Simulation summary

Within TASK, the scandium ruthenium germanide ScRuGe [P-62m] is found to have a computed energy band gap of 0.00 eV. the Y-Pt-Au compound Y₂PtAu [Amm2] (at the lattice parameters of Y₂PtCu) was studied in PBEsol, where its electron-phonon coupling constant λ equals 0.284 and its electronic mean free path ℓ at room temperature equals 9.463 nm. AuCuZn4 [C2/m] was studied in HSE06, where its E_f equals -0.13 eV/atom. Within rVV10, the zirconium tantalum sulfide ZrTaS₄ [Cm] is found to have a lowest ω_opt(Γ) (< 0 if imaginary) of 60.55 cm^-1. the magnesium gallium hafnium oxide MgGa₂HfO₆ [R3] (under uniaxial strain of +1.2% in the [11-20] direction) was studied in MACE-MPA-0 (machine-learned potential), where its E_strain equals 0.981 meV atom⁻¹ and its uniaxial stress σ (positive in tension) equals 2.428 GPa. the Nb-Ir-Co compound NbIrCo₂ [P4/mmm] (ε_biax = +0.8% in the (110) plane) was studied in r2SCAN, where its bulk resistivity at room temperature equals 11.1 micro-ohm cm. Within r2SCAN, the gadolinium scandium oxide GdScO₂ [R-3m] (external pressure of 4 GPa) is found to have a computed energy band gap of 0.00 eV. Within PBEsol, chalcopyrite CdGeP₂ (under uniaxial strain of -0.5% in the [001] direction) is found to have a volume per atom of 22.1 Å³ per atom. When unstrained CdGeP2 (I-42d) is measured, the volume is 22.15 Å³/atom (diffraction). Within r²SCAN+rVV10, the tin platinum selenide Sn₂PtSe₆ [P-31m] is found to have a computed direct band gap of 1.280 eV. the titanium niobium molybdenum silicide Ti₂NbMoSi₄ [Pmm2] was studied in PET-OMat-S (machine-learned potential), where its lowest ω_opt(Γ) (< 0 if imaginary) equals 95.24 cm^-1. Within LDA, the Ti-Pt-Hg compound TiPtHg [P4/nmm] is found to have an E_f of -0.53 eV/atom. the cesium magnesium cadmium arsenide CsMg₂Cd₂As₃ [Pmmm] (at the lattice parameters of CsMg₂Zn₂As₃) was studied in HSEsol, where its computed energy band gap equals 1.05 eV.